Simulation summary

Crystal & Symmetry & lab value & Method & V/N [A^3/atom] \\
\hline
MgNb2S4 & Pnnm & - & r²SCAN & 18.1 \\
Cu2GaAlO4 & P-3m1 & - & r²SCAN & 10.4 \\
V3S & P42/nbc & V3S (I-42m): volume 12.86 Å³/atom (diffraction) & r²SCAN & 12.4 \\
InGaF6 & R-3 & - & r²SCAN & 13.0 \\
Fe(H2PO2)3 (ferric hypophosphite) & R-3 & volume 11.06 Å³/atom (293 K, diffraction) & r2SCAN+rVV10 & 10.1 \\
Y3CuSiS7 & P63 & - & r²SCAN & 20.1 \\
Pb2Se5 & P1 & - & r2SCAN+rVV10 & 27.6 \\
Be2Si2As3P & C2 & - & r²SCAN & 18.3 \\